First-principles data

We ran PET-OMat-S (machine-learned potential) on Fe1 Nb1 O4 (space group F222, no. 22) and found that its volume per atom is 13 Å3/atom. Experimentally, Fe1 Nb1 O4 (P2/c) has a volume of 10.82 Å³/atom (diffraction).
When BiRuO3 (space group R3c) (+1.5% uniaxial strain along [0001]) is calculated with PBE, the volume per atom is 12 Å3/atom.
When As4 Ge2 Sr3 (space group P2_1/c, no. 14) ((001)-plane biaxial strain: +1%) is calculated with PBEsol, the volume per atom is 27 Å3/atom. Measurements on unstrained As4 Ge2 Sr3 (P21/c) find a volume of 27.21 Å³/atom (diffraction).
When Ge2 Sb2 Te5 (space group Cm, no. 8) is calculated with WC, the volume per atom is 31 Å3/atom.
We ran r2SCAN on Hf2 O9 Sr3 Zr1 (space group P4/mmm, no. 123) ((110)-plane biaxial strain: -0.75%) and found that its volume per atom is 14 Å3/atom.
When Hf2 Rh1 V1 (space group P4/mmm, no. 123) (P4/mmm atomic arrangement with 33% mixed pairs) is calculated with PBEsol, the volume per atom is 17 Å3/atom.
We ran PBEsol on Co1 Ni4 Pd5 (space group P-6m2, no. 187) and found that its volume per atom is 13 Å3/atom.
We ran SevenNet-l3i5 (machine-learned potential) on ordered Ga0.75Al0.25Sb (space group Amm2, no. 38) and found that its volume per atom is 30 Å3/atom.
When B1 F4 Li1 (space group Cmcm, no. 63) is calculated with PBEsol, the volume per atom is 11 Å3/atom. When B1 F4 Li1 (P3121) is measured, the volume is 12.67 Å³/atom (200 K, diffraction).
When cubic perovskite KMnF3 (spin-restricted) is calculated with r2SCAN, the volume per atom is 12 Å3/atom. In the lab, KMnF3 (Pm-3m) shows a volume of 14.70 Å³/atom (298 K, diffraction).
When SnWO5 (space group I4mm) (at 3 GPa) is calculated with r2SCAN, the volume per atom is 18 Å3/atom.
When O6 Pb1 Sr2 Zr1 (space group Amm2, no. 38) is calculated with SevenNet-0 (machine-learned potential), the volume per atom is 15 Å3/atom.